Within r2SCAN, Fe6Ga2BC (R-3m) is found to have a calculated density of 7.11 g/cc, an energy above the convex hull of competing phases of 177 meV atom⁻¹, a cohesive energy (E_coh) of 4.71 eV atom⁻¹ and a density of states at the Fermi energy of 0.47 per eV per atom. Within r2SCAN, a NiSiO3(0001) slab (R-3) is found to have an IP of 4.91 eV. Within HSE06, Ge9N10 (P6_3/m) is found to have a theoretical minimum vertical gap between the valence and conduction bands of 3.16 eV. Within r2SCAN, RbTlCa6Nb16O32 (P1) is found to have a calculated density of 5.67 g/cc, an energy above the convex hull of competing phases of 32 meV atom⁻¹, a cohesive energy (E_coh) of 6.53 eV atom⁻¹ and a density of states at the Fermi energy of 0.08 per eV per atom. Within r2SCAN, Pd2Pt3 (R-3m) is found to have an E_form of -0.01 eV atom⁻¹. a Co2CrGe(211) slab (Fm-3m) was studied in r2SCAN, where its surface energy γ equals 2.44 J/m². Y3PdAu (Pmc21) was studied in r2SCAN, where its theoretical band gap equals 0.00 eV. Within r²SCAN+rVV10, a Be10Ge3Te16(100) slab (P-43n) (remark: may be polar) is found to have a surface energy γ of 0.66 J/m². TiSn2O4 (P4_2/mbc) was studied in r2SCAN, where its stabilization energy due to electron self-trapping equals 0.31 eV and its electron polaron level below the CBM equals 0.96 eV. Ca2Cu6Pt7AuO24 (P-1) was studied in HSE06, where its magnetic moment equals 0.00 μ_B/atom. Within r2SCAN, the (103) surface of CaMg5MnO8 (Immm) (remark: may be polar) is found to have a surface energy γ of 1.77 J/m². Within RPA on RPBE's orbitals, for r²SCAN's lowest face, ordered Hf0.75Ti0.25C (Pm-3m) is found to have a surface formation energy calculated within the random-phase approximation (RPA) of 2.07 J/m². Within HSE06, Zn5Sn2Si3N10 (I-4) is found to have a theoretical band gap of 3.09 eV. Within r2SCAN, Tl2WO4 (C2) is found to have an ion-clamped dielectric constant (r²SCAN) of 4.05. In experiments on TiNi (phase not stated), the shear modulus is 27 GPa (parent (austenite) phase). In experiments on TiNi (phase not stated), the Young's modulus is 82 GPa (shape memory alloy, 49-51 at.% Ni). Within r2SCAN, B33 TiNi (Cmcm) is found to have a shear modulus μ of 44 GPa and a modulus of elasticity of 123 GPa. The (011) surface of Li18Cd11Sn9AsHS39 (P1) was studied in r2SCAN (remark: perhaps lowered by a distortion), where its surface energy γ equals 0.38 J/m². ScMg2 (P-3m1) was studied in r2SCAN, where its V/N equals 23.6 Å³ per atom. Within r2SCAN, Ta3Au4 (P4/nmm) is found to have a magnetic moment of 0.00 μ_B/atom. an Y2Ru2In(201) slab (P4/mbm) was studied in RPBE, where its RPBE molecular adsorption energy of N2 equals -1.08 eV. Within r2SCAN, AgMg2InS4 (Cm) is found to have an ion-clamped dielectric constant (r²SCAN) of 4.96. CaY2Be2P4ON10 (Cmm2) (pH: 7) was studied in a Pourbaix diagram (r²SCAN, with tabulated energies of ions and oxides), where its Pourbaix decomposition energy at pH 7 and 1.23 V equals 2.93 eV atom⁻¹, its fraction of non-O, non-H atoms dissolved or released as gas at pH 7 and 1.23 V equals 63 % and its Pilling–Bedworth ratio for the O-containing solids formed at pH 7 and 1.23 V equals 1.7. Within r2SCAN, ZrRh3Au2 (R3m) is found to have an E_form of -0.30 eV atom⁻¹. Sr15Ti16SnO48 (Fmm2) was studied in HSE06, where its magnetic moment equals 0.00 μ_B/atom. MnPt (P4/mmm) was studied in r2SCAN, where its calculated density equals 14.13 g/cc, its energy above the convex hull of competing phases equals -172 meV atom⁻¹, its cohesive energy (E_coh) equals 5.21 eV atom⁻¹ and its density of states at the Fermi energy equals 0.09 per eV per atom. La4Ir11 (P-3m1) was studied in r2SCAN, where its bulk modulus equals 189 GPa. Pd4Pt2SnSi2 (Pm) was studied in r2SCAN, where its magnetic moment equals 0.00 μ_B/atom. Within r2SCAN, Ag8As (I4/mmm) is found to have an E_form of 0.05 eV atom⁻¹. Bi4Mo2O11(O2) (P1) was studied in r²SCAN+rVV10, where its V/N equals 14.4 Å³ per atom. Within r2SCAN, Zr2TiGe6 (Cmcm) is found to have a calculated density of 7.01 g/cc, an energy above the convex hull of competing phases of 31 meV atom⁻¹, a cohesive energy (E_coh) of 4.92 eV atom⁻¹ and a density of states at the Fermi energy of 0.26 per eV per atom. Hf2Si3Se (Cmcm) was studied in r²SCAN+rVV10, where its weighted surface energy of the Wulff shape equals 0.88 J/m², its percentage of total facet area from the dominant form in the equilibrium morphology equals 64 %, its Wulff shape flatness equals 3.67, its elongation of the crystal's equilibrium form equals 1.09, its equilibrium crystal shape (ECS) sphericity Ψ equals 0.70 and its ΔEf (5 nm particle) equals -0.696 eV atom⁻¹. Within r2SCAN, Ta2VSnC2S2 (R-3m) is found to have a magnetic moment of 0.00 μ_B/atom. Ga2SnO4 (Ama2) was studied in HSE06, where its V/N equals 15.1 Å³ per atom.